Computed values

tetragonal LiBeP [P4/nmm]; DFT (r2SCAN); mean atomic volume 13 Å^3/atom; vs observed: volume = 13.15 Å³/atom (diffraction)
orthorhombic SnGePb [Imm2]; DFT (PBEsol); mean atomic volume 32 Å^3/atom
rhombohedral Li₄CaCdSn₂ [R-3m]; vdW-DF-cx; mean atomic volume 20 Å^3/atom
monoclinic LaYNb₂O₈ [C2], -1% uniaxial deformation along [010]; MACE-MPA-0 (machine-learned potential); mean atomic volume 14 Å^3/atom
monoclinic Al₇P₃As₄ [C2]; GFN1-xTB (tight binding); mean atomic volume 21 Å^3/atom
SiC [Pmma], at 8 GPa; PET-OMAD-S (machine-learned potential); mean atomic volume 10 Å^3/atom; vs observed: SiC (27-layer polytype, R3m) at ambient pressure: volume = 10.34 Å³/atom (diffraction)
orthorhombic NbTi₃Si₄ [Pmmm], under biaxial strain of +1% in the (001) plane; DFT (PBEsol); mean atomic volume 15 Å^3/atom
Li3OCl [Pm-3m], +1.5% biaxial strain in the (111) plane; PET-OMAD-S+D3(BJ) (machine-learned potential); mean atomic volume 11 Å^3/atom
rhombohedral AlGaN₂ [R-3m]; optB88-vdW; mean atomic volume 9 Å^3/atom
ScGaN2 [P-3m1]; DFT-LDA; mean atomic volume 10 Å^3/atom
rocksalt zinc oxide [Fm-3m], under biaxial strain of -2% in the (111) plane; rigid-ion Morse (force field); mean atomic volume 9 Å^3/atom; vs observed: unstrained ZnO (P63mc): volume = 11.80 Å³/atom (diffraction)
hexagonal WMoN₂ [P6₃/mmc], +1% uniaxial deformation along [1-100]; MACE-MPA-0 (machine-learned potential); mean atomic volume 10 Å^3/atom